According to r2SCAN+rVV10, orthorhombic In4AsP3 (Amm2) has a bulk elastic modulus of 68 GPa.

According to AMSET without the carriers' screening of phonons (r2SCAN's bands fitted to HSE06's, with spin-orbit coupling), orthorhombic Ca2CdSb2 (Pnma) has a POP share of the total hole scattering rate at 900 K (pure crystal) of 98 %, a thermoelectric power factor (PF) anisotropy ratio, best/worst axis, with hole doping optimized for the best axis (AMSET, T = 900 K) of 2.7, an AMSET best-axis power factor S²σ at optimal hole doping at 900 K of 8.5 μW/(cm K²), a σ (p = 10¹⁹ cm⁻³, 900 K, AMSET) of 38 S/cm and a μh (p = 10¹⁹ cm⁻³, 900 K, AMSET) of 22 cm²/Vs.

According to r2SCAN+D4, α-GaGeTe has a BTE-calculated LTC along the a axis at 300 K using r2SCAN of 20.57 W m⁻¹ K⁻¹, a phonon thermal conductivity along b at 300 K from r²SCAN Boltzmann transport calculations of 20.57 W m⁻¹ K⁻¹, a lattice thermal conductivity along the c axis at 300 K (BTE, r2SCAN) of 1.70 W m⁻¹ K⁻¹, a τ_4ph⁻¹/τ_tot⁻¹ for heat-carrying modes (r2SCAN-BTE, T = 300 K) of 8.3 %, a mean free path above which phonons carry half of the heat at 300 K (Boltzmann transport, r²SCAN) of 111.3 nm and a lattice contribution to the thermal conductivity at 300 K (directional average, single isotope per element, r2SCAN + BTE) of 15.21 W m⁻¹ K⁻¹.

According to harmonic phonons in HSE06 (as a correction to r2SCAN's, with PBEsol+U's Born charges), La3FeO6 (Cmc21) has an average phonon frequency (HSE06) of 288 cm^-1, a ZPE (HSE06) of 53.6 meV/atom, a phonon ω_min over cell-doubling q (HSE06, < 0 if imaginary) of 42 cm^-1, a highest HSE06 phonon frequency of 656 cm^-1, a per-axis RMS thermal displacement of O atoms at 0 K from HSE06 of 0.0595 Å and a HSE06-calculated mean force constant of the oxygen sublattice of 145 N/m.

According to DFT (r2SCAN), hexagonal Cr4GaAlC2 (P-6m2) has an absolute ratio of negative- to positive-Grüneisen mode contributions to thermal expansion at 300 K, calculated with r²SCAN of 0.00 % and a mean linear thermal expansion coefficient at 300 K within the full quasi-harmonic approximation (r2SCAN) of 10.7 ppm/K.

At the DFT (r2SCAN) level, Y6Mg5Sn (Cmmm) shows a calculated band-gap energy of 0.0 eV.

At the a thermal average over PBEsol's bands (fitted to HSE06's) level, tetragonal Cu2InBS4 (I-4) shows an electron effective mass for conductivity calculations of 0.26 m_0.

At the DD-r2SCANH with spin-orbit coupling level, trigonal MgCd4O5 (P3m1) shows an excess of the smallest direct bandgap over the fundamental bandgap at the DD-r2SCANH level of 0.00 eV.

According to spin-polarised G₀W₀@r2SCAN (with r2SCAN+U's spin-orbit coupling added), double perovskite Ba2NiMoO6 (start: r²SCAN) has a r2SCAN+G0W0 band gap with SOC of 2.97 eV, a CBM exchange splitting Δex (G₀W₀/r²SCAN + SOC) of 0.00 eV and a r2SCAN+G0W0+SOC separation between the conduction band edge and the lowest unoccupied d state of 0.00 eV.

At the DD-r2SCANH with spin-orbit coupling level, chalcopyrite BeSiAs2 shows a calculated band-gap energy of 1.7 eV.

According to DFT (r2SCAN), hexagonal TbZnSn (P6_3/mmc) has a volume per atom of 23 Å^3/atom.

At the DFT (r2SCAN) level, tetragonal Rb2MgSiTe4 (I-42m) shows a bulk elastic modulus of 18 GPa.

At the G0W0 with spin-orbit coupling level, defect chalcopyrite HgAl2Te4 shows a calculated band-gap energy of 2.0 eV.

At the hybrid DFT (HSE06) level, rhombohedral MgHgO2 (R-3m) shows a ΔHf of -1.3 eV atom⁻¹.

According to DFT (r2SCAN), orthorhombic UNiGe (Pnma) has a total magnetic moment per atom of 0.0 Bohr magnetons per atom.

According to Boltzmann equation in the hybrid HSE06, monoclinic SnV3O9 (Cc) (temperature: 50) (remark: without scattering by spins) has an average κL at 50 K (HSE06, BTE) of 7.69 W m⁻¹ K⁻¹, a lattice contribution to the thermal conductivity at 50 K, minimized over direction (Boltzmann equation, HSE06 hybrid functional) of 6.94 W m⁻¹ K⁻¹ and a highest-to-lowest directional ratio of lattice thermal conductivity κl at 50 K obtained by solving the BTE with HSE06 of 1.30.

According to DFT (r2SCAN), HfCrB4 (P6/mmm) has a ΔHf of -0.7 eV atom⁻¹.

At the hybrid DFT (HSE06) level, tetragonal GaCrTeO6 (P4_2nm) shows a calculated lowest direct bandgap of 3.49 eV.

At the DFT (r2SCAN) level, orthorhombic YCoGe2 (Cmcm) shows a bulk elastic modulus of 115 GPa.

At the DFT (r2SCAN) level, the (010) orthorhombic CaCu6In6 surface (Immm) shows an E_surf of 0.9 J/m².

At the DFT (r2SCAN) level, the (21-30) wurtzite CdS surface (P6_3mc) shows an E_surf of 0.4 J/m².

At the DFT (r2SCAN) level, rhombohedral SrCeO3 (R3c) shows a bulk elastic modulus of 115 GPa. Experiment gives SrCeO3 (orthorhombic perovskite (Pbnm), Pnma) a bulk modulus of 110.1 GPa (powder, equation of state).

At the DFT (r2SCAN) level, Ag2GaAlSe2S2 (C2) shows a BTE-calculated LTC along the a axis at 300 K using r2SCAN of 0.67 W m⁻¹ K⁻¹, a phonon thermal conductivity along b at 300 K from r²SCAN Boltzmann transport calculations of 0.52 W m⁻¹ K⁻¹, a lattice thermal conductivity along the c axis at 300 K (BTE, r2SCAN) of 0.74 W m⁻¹ K⁻¹, a mean free path above which phonons carry half of the heat at 300 K (Boltzmann transport, r²SCAN) of 4.3 nm, a lattice contribution to the thermal conductivity at 300 K (directional average, single isotope per element, r2SCAN + BTE) of 0.61 W m⁻¹ K⁻¹ and a τ_4ph⁻¹/τ_tot⁻¹ for heat-carrying modes (r2SCAN-BTE, T = 300 K) of 25.6 %.

At the DFT (r2SCAN) level, tetragonal Ca2NiO4 (I4/mmm) shows a bulk elastic modulus of 138 GPa.

At the Slack's formula on r2SCAN+rVV10's elastic constants level, monoclinic Cs2Zn3SnP4 (Cm) shows a lattice thermal conductivity at 300 K from the Slack model of 5.2 W m⁻¹ K⁻¹.

According to a fit to the RPA's screening (on r2SCAN's bands), monoclinic Ca4Al2Si2O11 (C2) has an inverse range of the dielectric screening of 1.47 Å⁻¹.

At the DFT (PBEsol) level, monoclinic Pt5B2 (C2/c) shows a volume per atom of 13 Å^3/atom.

At the DFT (r2SCAN) level, rhombohedral LuTaC2 (R-3m) shows a shear modulus of 183 GPa and a Young's modulus of 434 GPa.

According to PBEsol, with the gap widened to HSE06's, monoclinic Cu2Al2Te3S (C2) has a high-frequency dielectric constant with the band gap corrected to the HSE06 value of 7.8 and a static permittivity εs (HSE06-corrected band gap) of 9.6.

According to DFT (r2SCAN), orthorhombic MnPd2 (Pnma) has a bulk elastic modulus of 154 GPa.

At the DFT (r2SCAN) level, hexagonal Ti2SnN (P6_3/mmc) shows a mean interband contribution to Im ε between 800 and 2500 nm of 29.8, an average 700–1350 nm optical absorption per particle volume for a small spherical nanoparticle in water of 5.9 μm² per μm³ and an average 400–700 nm optical absorption per particle volume for a small spherical nanoparticle in water of 17.1 μm² per μm³.

At the DFT (r2SCAN) level, the (110) surface of Cu2CdO4 (I41/a) shows an E_surf of 1.4 J/m².